Computed values

PBEsol gives tungsten on the plutonium site (WPu) in PuCoAl (#189) (1 in every 9 substituted) (remark: doubtful) an a-axis length of 6.547 Å, a lattice parameter c of 3.849 Å, a mean dopant-site bond length (CN = 15) of 2.977 Å and a change in cell volume per atom of -2.721 %.
PET-OMat-S (machine-learned potential) gives Lu$_{2}$S$_{2}$Te (#71) an enthalpy of formation of -1.83 eV atom⁻¹.
r2SCAN+rVV10 predicts that Ta$_{5}$B$_{2}$P (#69) has a density of electronic states g(E) within roughly 0.4 eV on either side of the Fermi level of 0.195 states/eV per atom.
r2SCAN+rVV10 gives a CaZnGe(11$\bar{2}$0) slab (#194) (thickness t = 4.2 Å) a surface energy per unit area of 1.19 J m⁻².
r2SCAN+D3(BJ) predicts that bismuth on the molybdenum site (BiMo) (site 1 of 2) in WMoS$_{3}$Se (#44) (1 in every 4 substituted) has an a-axis length of 3.310 Å, a lattice constant b of 24.83 Å, a lattice parameter c of 5.721 Å, a mean dopant-site bond length (CN = 6) of 2.616 Å and a change in cell volume per atom of 5.306 %.
r2SCAN+D3(BJ) predicts that YClBr2 (C2/m) has a calculated minimum vertical band gap of 4.343 eV.
HSE06 predicts that NbRuAu (#63) (remark: doubtful: it includes the strain energy of another functional's geometry) has an enthalpy of formation of -0.24 eV atom⁻¹.
r2SCAN+SOC gives a neutral Te vacancy (next to 2 Cd and 2 Zn) in Cd3ZnS3Te (P1) (32-atom cell, from the pure elements) (remark: doubtful: it includes the strain energy of another functional's geometry) a ΔE$_{f}$ of 2.66 eV.
PBEsol gives RhAuCuZn (#216) a V/N of 13.6 Å³/atom.
TM predicts that N substituting for O (next to 1 Ti and 2 W) in HfWTi2O8 (P-4m2) (3.12% N) has a density of electronic states g(E) within roughly 0.4 eV on either side of the Fermi level of 0.245 states/eV per atom.
r2SCAN predicts that TiCo2P2 (I4/mmm) has a net magnetization of 0.27 Bohr magnetons per atom.
PBEsol predicts that a film with its surfaces parallel to the (110) planes of RhPt$_{2}$Al$_{3}$ (thickness ≈ 8 Å) has an a-axis length of 4.117 Å, a lattice constant b of 9.865 Å, a mean distance to the closest neighbouring atom of 2.571 Å and a distance between the outermost atomic planes of 6.401 Å.
MACE-MPA-0+D3(BJ) (machine-learned potential) gives N substituting for O (site 4 of 4) in SrPbHf2O6 (Amm2) (1 in 18) a ΔE$_{sub}$ of 4.58 eV.
PBEsol predicts that potassium on the strontium site (KSr) in SrMg$_{5}$ (#123) (1 in every 9 substituted) (remark: doubtful) has a density of electronic states g(E) within roughly 0.4 eV on either side of the Fermi level of 0.473 states/eV per atom.
BEEF-vdW predicts that La$_{6}$As$_{3}$Bi$_{2}$Sb (#12) (remark: doubtful: it includes the strain energy of another functional's geometry) has a mixing enthalpy with respect to P4/mmm La$_{2}$AsBi and P4/mmm La$_{2}$AsSb of -0.157 meV atom⁻¹.
LDA predicts that Zn$_{4}$Ge$_{4}$TeSe$_{3}$ (#156) has a density of electronic states g(E) within roughly 0.4 eV on either side of the Fermi level of 0.343 states/eV per atom.
PET-OMat-S (machine-learned potential) gives Ca$_{2}$Au$_{2}$Al (#15) (remark: without LO-TO splitting) a top zone-centre optical mode of 283 cm-1.
HISS predicts that a ScO(11$\bar{2}$0) slab (#166) (thickness t = 9.8 Å) has a calculated band gap E$_{g}$ of 0.00 eV.
PBEsol predicts that a film with its surfaces parallel to the (11$\bar{2}$0) planes of Sc$_{2}$Ag$_{2}$C (approximately 10 Å thick, indexed in the ordered unit cell, with Mg on the outermost Sc sites) has an electron work function of 3.96 eV.
PBEsol gives LaMnGe (#129) an a-axis length of 4.062 Å and a lattice parameter c of 7.422 Å. As measured, it has a = 4.254 Å.
HSE12s+SOC gives a La$_{3}$ScO$_{6}$(010) slab (#38) (thickness t = 4.7 Å) (remark: doubtful: the cell's symmetry or starting geometry may have kept it from a lower structure) a calculated minimum vertical band gap of 2.183 eV.
rVV10 gives a neutral S-on-W antisite (next to 4 S and 2 Se) in W2S3Se (Pc) (48-atom cell, from the pure elements) a ΔE$_{f}$ of 4.99 eV.
BEEF-vdW gives Cu3In (I4/mmm) a density of electronic states g(E) within roughly 0.2 eV on either side of the Fermi level of 0.267 states/eV per atom.
vdW-DF-cx gives chlorine on the oxygen site (ClO) in eta-carbide-type Ti$_{3}$Cu$_{3}$O (1 in every 4 substituted) a density of electronic states g(E) within roughly 0.4 eV on either side of the Fermi level of 0.915 states/eV per atom.